DFT results

r2SCAN predicts that InCdNaI3Br [Pnma] has a density of 4.79 g/cm³ and a cohesive energy of 2.33 eV/atom.
the study of a defect (r2SCAN, against HSE06's band edges) predicts that an oxygen vacancy in M'-TaYO4 has a mid-gap formation energy of an O vacancy at the oxygen-poor limit of -0.23 eV.
HSEsol gives ordered Sn0.25Ge0.75Te [R3m] a computed least direct gap of 0.18 eV, a density of 6.28 g/cm³ and an energy above competing phases of 32 meV/atom.
HSE06 predicts that the tin oxide Sn5O8 [Pca21] has a computed band gap of 0.7 eV.
the study of a defect (r2SCAN+rVV10, against HSE06's band edges) predicts that a phosphorus atom occupying a tellurium lattice site in zinc beryllium telluride Zn3BeTe4 [P63mc] has a defect's formation energy in mid-gap, under the growth that favours it of -0.08 eV.
r2SCAN gives a neutral selenium vacancy in AlSr2LiAs2Se [P2/m] a change of the net moment by a vacancy of 0.00 μB.
HSE06 predicts that CaSiO3 [I4/mcm] has a computed least direct gap of 5.98 eV.
r2SCAN predicts that Al2FeSiN4 [Pmn21] has a largest atomic moment of 3.17 μB, a magnetisation of 0.00 T and a lead of parallel spins over the best other order of -23 meV per magnetic atom.
RPBE predicts that the (10-14) surface plane of lutetium titanium nitride LuTiN2 [R-3m] has an adsorption energy of H by RPBE of 0.04 eV.
r2SCAN gives ScZr3N3 [Pm-3m] a density of 6.31 g/cm³, an energy above competing phases of 104 meV/atom, a cohesive energy of 6.76 eV/atom and a states at Fermi level of 0.63 per eV per atom.
r2SCAN predicts that the cobalt germanide Co5Ge [P-3m1] has a net moment of 1.5 μB/atom.
r2SCAN predicts that AgHg2GaS4 [I-42m] has a density of 6.19 g/cm³, an energy above competing phases of 18 meV/atom and a cohesive energy of 2.73 eV/atom.
the study of doping limits (r2SCAN, against HSE06's band edges) gives wurtzite AlP a p-type doping limit above the valence-band top of -0.33 eV, a n-type doping limit below the conduction-band bottom of -0.53 eV and a higher doping limit of -0.33 eV.
r2SCAN+rVV10 gives Na4Si3B3O12Br [P-43n] an energy of formation of -2.7 eV/atom.
r2SCAN gives interstitial oxygen in CaLi2SiO4 [I-42m] a binding energy of one added O atom of -1.58 eV, a volume that one added O atom takes up of 11.1 Å³ and a change of the cell's net moment with one O atom added of 0.00 μB.
PBEsol gives Ti3Mo2GeC4 [P63/mmc] an energy of formation of -0.7 eV/atom.
r2SCAN gives the (210) surface of MgVRuIr [F-43m] a surface energy of 2.7 J/m2.
r2SCAN predicts that the (110) surface plane of Mg9NiAu6 intermetallic [Pm-3m] (remark: on the Mg5NiAu2 side of (110), next to Ni) has an energy of H2's fragments side by side in r2SCAN of -1.19 eV.
HSE06 predicts that the calcium scandium aluminum oxide CaScAl3O7 [Cc] has a volume of 13 Å³/atom.
PBEsol gives the (40-1) surface of Ta3W5Mo4 [C2/m] a work function of 4.7 eV.
r2SCAN predicts that the iron manganese germanide Fe2MnGe [Cmcm] has a net moment of 2.1 μB/atom. When Fe2MnGe (hexagonal DO19, P63/mmc) is measured, the saturation moment per atom is 1.255 μB (5 K, vibrating sample magnetometry).
r2SCANh gives MnLiKAs2O6 [P21] a net moment of 0.0 μB/atom.
a learned potential, on a structure that the potential relaxed and DFT didn't predicts that SnClF3 [I41/a] has a volume by a learned potential, on a structure that it relaxed and DFT didn't of 21.58 Å³ per atom, a formation energy by a learned potential, on a structure that it relaxed and DFT didn't of -2.189 eV per atom and an energy above rivals by a learned potential, on a structure that it relaxed and DFT didn't of 53 meV per atom.
r2SCAN predicts that Pt3Au2 [Cmcm] has a volume of 16 Å³/atom.
HSE06+D3 gives Mg7Ga8GeSe12S8 [P3m1] a volume of 21 Å³/atom.
r2SCAN+U+rVV10 predicts that the magnesium cobalt oxide Mg3CoO4 [Pm-3m] has a volume of 9 Å³/atom.
r2SCAN gives KPd5 intermetallic [P6/mmm] a density of 8.52 g/cm³, a cohesive energy of 3.51 eV/atom and a states at Fermi level of 0.873 per eV per atom.
r2SCAN, from the Fermi surface predicts that the lanthanum nickel silicide LaNiSi [P213] has a mean plasma frequency of 2.15 eV.
r2SCAN gives the cobalt aluminum oxide CoAlO3 [R-3] a volume of 9 Å³/atom.
PBE0 gives ordered Na0.5Li0.5CaLuSiO4F2 [Fdd2] an energy of formation of -3.4 eV/atom.
r2SCAN predicts that the (0001) surface plane of scandium tantalum nitride Sc7Ta8N16 [R-3m] has a surface energy of 0.9 J/m2.
r2SCAN+U gives AlSc3Mn2Mg2Li4O12 [C2] a shear modulus of 94 GPa and a Young's modulus of 233 GPa.